How well do first-principles methods describe SnCl4·3H2O (P21/c)?

### Volume
| source | value | notes |
|---|---|---|
| r²SCAN+rVV10 | 14.35 Å³/atom | calculated |
| experiment | 14.96 Å³/atom | 150 K, diffraction |